| compound | symmetry | case | theory | remark | result | measured |
|---|---|---|---|---|---|---|
| fluorite-type SrCl2 | Fm-3m | +2.4% biaxial (111) strain at constant perpendicular cell length | DFT-HSE06 | - | computed minimum direct band gap 6.619 eV | unstrained SrCl2 (Fm-3m): band gap 7.5 eV (Cl K and L2) |
| ScRhPtPd | Pmmm | - | MACE-MPA-0 (machine-learned potential) | - | enthalpy of formation -0.82 eV atom⁻¹ | - |
| SrPdAs | P63/mmc | - | optB88-vdW | without LO-TO splitting | highest-frequency Γ mode without LO–TO splitting 211 cm⁻¹ | - |
| ScLaRu2Sn2 | P4mm | - | DFT-r2SCAN | - | out-of-plane (c-axis) ρλ product 40.01 10⁻¹⁶ Ω m² | - |
| K2Mg2PBi | P4mm | - | r²SCAN+D4 | - | enthalpy of formation -0.65 eV atom⁻¹ | - |
| Ag2CuAl | Pmmm | - | DFT-r2SCAN | - | average volume per atom 15.2 A^3/atom | - |
| BaPAs | P21/m | - | SevenNet-0 (machine-learned potential) | - | G_H 13.40 GPa; modulus of elasticity (Hill average) 36.18 GPa; Voigt-Reuss-Hill Poisson ratio ν_VRH 0.350; longitudinal acoustic velocity (polycrystalline average) 3.500 km/s; v_t (polycrystal) 1.680 km/s; Debye temperature Θ_D from the average sound velocity 184.4 K | - |
| MgAl2O4 | Cmcm | - | DFT-r2SCAN | - | crystallographic density D_x 3.962 g/cm3; average distance from each atom to its closest neighbor 1.899 angstrom; lattice constant a 2.775 angstrom; unit-cell parameter b 9.170 angstrom; unit-cell parameter c 9.372 angstrom; shortest interatomic distance involving Al 1.836 angstrom | a = 2.798, b = 9.253, c = 9.446 Å (single crystal, single-crystal X-ray diffraction, on the paper's own axes); MgAl2O4 (spinel, Fd-3m): density 3.6 g/cm³ (296 K) |